Calculated properties

According to PBE+U, SnGe2S2O4 in P1 has a volume of 18 Å³/atom.

In the lab, ZnS (8-layer polytype, P63mc) shows a volume of 19.71 Å³/atom (diffraction). According to MACE-MPA-0 (machine-learned potential), 6H-ZnS in P63mc has a volume of 20 Å³/atom.

At the PBE+D3(BJ) level, SnNbSe2Te2 in P2/m (-4.5% biaxial strain in the (001) plane) shows a volume of 25 Å³/atom.

At the PET-OMat-S (machine-learned potential) level, CdZnW2O8 in P2 (-3% uniaxial strain along [010]) shows a volume of 12 Å³/atom.

According to PET-MAD-S 1.6+D3(BJ) (machine-learned potential), HfSiC2 in R3m has a volume of 13 Å³/atom.

At the PET-OMat-S (machine-learned potential) level, Cd2SSe in P3m1 (+2.4% biaxial strain in the (10-10) plane) shows a volume of 29 Å³/atom.

According to SCAN, beta-tin nitride in P63/m (-2% biaxial strain in the (0001) plane) has a volume of 16 Å³/atom.

At the PET-OMat-S (machine-learned potential) level, the lithium iron cobalt oxide Li2FeCoO4 in P2/m shows a volume of 8 Å³/atom.

According to MACE-MPA-0 (machine-learned potential), the chromium scandium fluoride CrScF5 in Immm has a volume of 15 Å³/atom.

At the RPBE level, Cu2SnBi in P-6m2 shows a volume of 21 Å³/atom.

At the PET-MAD-S 1.6+D3(BJ) (machine-learned potential) level, Sr2SeSO2 in Cc (+3% biaxial strain in the (001) plane) shows a volume of 22 Å³/atom.

At the r2SCAN meta-GGA level, the cadmium mercury beryllium sulfide CdHgBe2S4 in P3m1 shows a volume of 20 Å³/atom.